Calculated properties

| formula | symmetry | case | expt. | functional | remark | result |
|---|---|---|---|---|---|---|
| ordered Cd0.8Zn0.2S0.8Se0.2 | R3m, No. 160 | - | - | DFT (PBEsol) | without LO-TO splitting | top optical phonon 318 cm-1 |
| Pb5SnTe6 | C2/m, No. 12 | +1.5% equibiaxial strain in (100) | - | hybrid DFT (HSE06) | - | longest distance from Te to its first shell of neighbours 3.300 Å |
| CsK2Au3Bi2 | R-3m, No. 166 | at the lattice parameters of CsRb2Au3Bi2 | - | rev-vdW-DF2 | - | computed band gap 0.91 eV |
| LiO | P4_2/mnm, No. 136 | -1% equibiaxial strain in (001) | unstrained LiO (P63/mmc): volume = 8.37 Å³/atom (diffraction) | DFT (PBEsol) | - | volume 9.5 Å³/atom |
| Cu2CoHfSe4 | I-42m, No. 121 | - | - | SevenNet-l3i5 (machine-learned potential) | - | energy of formation -0.40 eV/atom |
| Ga4SnBi2Se | I-42m | - | - | DFT (PBEsol) | without LO-TO splitting | top optical phonon 209 cm-1 |
| SnBi2Te4 | R-3m | - | - | MGGAC | - | computed band gap 1.05 eV |
| Co3RhAs4 | Pm, No. 6 | - | - | optB88-vdW | - | energy of formation -0.19 eV/atom |
| TaTiWMo | F-43m, No. 216 | - | - | DFT (r2SCAN) | - | bulk modulus 218 GPa |
| MgTiIrGa | F-43m, No. 216 | -1% uniaxial strain parallel to [111] | - | DFT (PBEsol) | - | volume 14.6 Å³/atom |
| SrIn2O4 | Ama2, No. 40 | - | SrIn2O4 (tunnel structure, Pnma): band gap = 3.6 eV | hybrid DFT (HSE06) | - | computed band gap 2.83 eV |
| ordered CdS0.4Se0.6 | R3m, No. 160 | - | - | TM | - | energy of formation -0.55 eV/atom |
| Nb2PtAu | I4/mmm, No. 139 | - | - | PET-OMat-S (machine-learned potential) | - | elastic constant C44 118.1 GPa; Poisson's ratio (Hill average) 0.316; longitudinal speed of sound in a polycrystal 4.650 km/s; transverse speed of sound in a polycrystal 2.412 km/s; elastic Debye temperature 312.3 K |
| ScInN2 | P-4m2 | +1.5% uniaxial strain along [001], other dimensions held | - | rSCAN | - | energy relative to the unstrained cell 1.169 meV/atom; uniaxial stress, positive in tension 2.589 GPa |
| ordered Cs1.5Rb0.5CuAs0.5P0.5 | Pm, No. 6 | - | - | DFT (PBEsol) | - | mean electron mass 0.41 m_e |
| TaPt | P4/mmm | - | - | r²SCAN+rVV10 | - | energy of formation -0.70 eV/atom |
| SrNbNO2 | P4mm, No. 99 | - | - | DFT-LDA | - | mean electronic relative permittivity 5.532; long-wavelength refractive index (mean over directions) 2.352; birefringence (extraordinary less ordinary index) 0.044 |
| Sr4Au6GaSi | Fmm2, No. 42 | - | - | DFT (r2SCAN) | - | volume 24.9 Å³/atom |
| HfTaO4 | I41md | - | - | hybrid DFT (HSE06) | - | volume 12.2 Å³/atom |
| Ge3Ga3Sb3SeS2 | P31m | -2% uniaxial strain along [11-20] | - | r²SCAN+D3(BJ) | without LO-TO splitting | top optical phonon 306 cm-1 |
| SrSn3O4 | P-62c | - | - | r²SCAN+D3(BJ)-ATM | - | mean electron mass 0.62 m_e |
| Nb3CrC4 | Pm-3m, No. 221 | +2% equibiaxial strain in (001) | - | DFT (PBEsol) | - | lowest optical phonon at the zone centre (negative if imaginary) 152.7 cm⁻¹ |
| TiCo3Ga4 | P4/mmm, No. 123 | - | - | DFT (PBEsol) | - | elastic constant C33 220.2 GPa; elastic constant C44 124.1 GPa; Poisson's ratio (Hill average) 0.291; longitudinal speed of sound in a polycrystal 5.833 km/s; transverse speed of sound in a polycrystal 3.165 km/s; elastic Debye temperature 454.6 K |
| ScAl4As5 | I-4, No. 82 | - | - | B1WC | - | computed band gap 2.45 eV |
| BaIrGe2 | R-3m, No. 166 | - | - | DFT (r2SCAN) | - | computed band gap 0.00 eV |
| Ca2PtH4 | I4/mmm, No. 139 | - | - | PET-OMAD-S (machine-learned potential) | - | volume 11.8 Å³/atom |
| SrMg5 | P6/mmm, No. 191 | - | - | r²SCAN+SOC | - | density of states within about 0.2 eV of the Fermi level 0.539 states/eV per atom |
| Hf3PtSe6Te2 | P2/m, No. 10 | - | - | HSE06+D3(BJ) | - | energy of formation -1.15 eV/atom |
| Zn2SSe | P-4m2 | at 3 GPa | - | DFT (PBEsol) | - | volume 20.0 Å³/atom |
| ordered Zn1.5Cd0.5InPN4 | P1, No. 1 | - | - | DFT (PBEsol) | - | lowest optical phonon at the zone centre (negative if imaginary) 96.63 cm⁻¹ |
| In3Ga2Al2P7 | R3m | - | - | TPSS | - | computed band gap 1.23 eV |
| SrHg3Ga | I4mm, No. 107 | - | - | DFT (r2SCAN) | - | lattice constant a 4.720 Å; lattice constant c 11.41 Å; density 9.920 g/cm³; mean distance to the nearest neighbour 2.832 Å; shortest distance from Sr to its first shell of neighbours 3.536 Å; longest distance from Sr to its first shell of neighbours 3.767 Å |